DFT results

Task: estimate the PBEsol result for PdGeTe (Pmn21).
Answer: volume 21.3 Å³ per atom

Task: estimate the HSE06 result for Co4 Nb1 Ta4 W2 Zr1 (Amm2) (-0.75% biaxial strain in the (001) plane).
Answer: volume 15.1 Å³ per atom

Q: What does PET-MAD-S 1.6 (machine-learned potential) give for Ta8CuRuRh2 (I4/mmm)?
A: The volume is 16.5 Å³ per atom.

Task: estimate the PBEsol result for C1 Cs1 F1 O3 Sr1 (P-6m2) (+0.75% biaxial strain in the (11-20) plane).
Answer: volume 17.4 Å³ per atom

Task: estimate the PBEsol result for Ca6 F1 N1 Pb1 Sn1 (F-43m).
Answer: volume 23.0 Å³ per atom

Task: estimate the r2SCAN result for CdIn2Se4 (I4/m).
Answer: volume 29.6 Å³ per atom

Q: What does r2SCAN+rVV10 give for Al3 Ni2 (Immm) (-1% biaxial strain in the (100) plane)?
A: The volume is 12.8 Å³ per atom.

Q: What does HSE06 give for As1 Co5 (Cmmm) (remark: doubtful: the cell isn't fully relaxed)?
A: The volume is 12.8 Å³ per atom.

Q: What does r2SCAN give for spinel copper(II) gallate?
A: The volume is 10.3 Å³ per atom.

Task: estimate the PET-OMAD-S (machine-learned potential) result for Ag4 Pd1 Sr1 (P-6m2).
Answer: volume 20.1 Å³ per atom

Task: estimate the PET-OMat-S (machine-learned potential) result for GaNbO4 (F-43m) (+0.75% uniaxial strain along [110]).
Answer: volume 25.9 Å³ per atom
Experiment gives unstrained GaNbO4 (C2) a volume of 12.59 Å³/atom (diffraction).

Q: What does r2SCAN give for Be2 Se4 Te1 Zn3 (R3m)?
A: The volume is 21.6 Å³ per atom.

Task: estimate the HSE06 result for MgHgZn2TeSe3 (Cm).
Answer: volume 26.9 Å³ per atom

Q: What does PBEsol+D3(BJ) give for B2 Ba2 Cd1 O6 (C2/m)?
A: The volume is 13.1 Å³ per atom.

Task: estimate the r2SCAN result for SrBiBO4 (C2/m).
Answer: volume 14.2 Å³ per atom

Task: estimate the r2SCAN result for Au2 Cu1 Sb2 Sn1 (R3m) (remark: doubtful: it relaxed to a cell whose proportions differ from the given one's by over 8%).
Answer: volume 24.3 Å³ per atom

Q: What does optB88-vdW give for Ag2 As1 S3 (Imm2) (-4.5% biaxial strain in the (100) plane)?
A: The volume is 22.1 Å³ per atom.

Q: What does AM05 give for Sc2 Se4 Sn1 (C2/m)?
A: The volume is 26.1 Å³ per atom.

Task: estimate the MEAM (force field) result for 15R-silicon carbide (at 20 GPa).
Answer: volume 9.6 Å³ per atom
Experimentally, SiC (P3m1) at ambient pressure has a volume of 10.33 Å³/atom (diffraction).

Q: What does r2SCAN+SOC give for In7 Pb1 Sn1 (P312)?
A: The volume is 27.0 Å³ per atom.

Task: estimate the r2SCAN result for Ca1 N2 Sn1 (P4/nmm).
Answer: volume 15.7 Å³ per atom

Task: estimate the LDA result for BN (P-6m2) (at 3 GPa).
Answer: volume 8.1 Å³ per atom
Measurements on BN (F-43m) at ambient pressure find a volume of 5.91 Å³/atom (diffraction).

Task: estimate the HSE06 result for Al3 O6 Y1 (R3) (+0.75% uniaxial strain along [0001]).
Answer: volume 9.6 Å³ per atom

Task: estimate the optB86b-vdW result for Al2 Mn1 V1 (F-43m).
Answer: volume 12.8 Å³ per atom

Q: What does WC give for Be1 S2 Zn1 (P-4m2)?
A: The volume is 16.6 Å³ per atom.

Q: What does HSE06 give for W2MoC3 (Cm)?
A: The volume is 10.2 Å³ per atom.

Task: estimate the PBEsol result for Au1 Ca1 Te3 Y1 (Cmcm).
Answer: volume 27.9 Å³ per atom

Task: estimate the r2SCAN result for Ac1 K1 Te2 (R-3m).
Answer: volume 41.7 Å³ per atom

Task: estimate the r2SCAN result for MgZnSSe (P4/mmm).
Answer: volume 18.3 Å³ per atom

Task: estimate the PET-OMAD-S+D3(BJ) (machine-learned potential) result for GaAl3N4 (P-43m) (-1.5% biaxial strain in the (111) plane).
Answer: volume 10.3 Å³ per atom

Task: estimate the r2SCAN result for zinc blende aluminum phosphide (+3.6% uniaxial strain along [111]).
Answer: volume 21.0 Å³ per atom

Task: estimate the HSE06 result for Ac2 Mg1 O4 (I4/mmm).
Answer: volume 14.5 Å³ per atom